Calculated properties

With SevenNet-l3i5 (machine-learned potential), we obtain for antiperovskite InSc<sub>3</sub>N (Pm-3m, no. 221) a volume per atom of 17.9 Å³/atom. As measured, InSc3N (Pm-3m) has a volume of 17.60 Å³/atom (diffraction).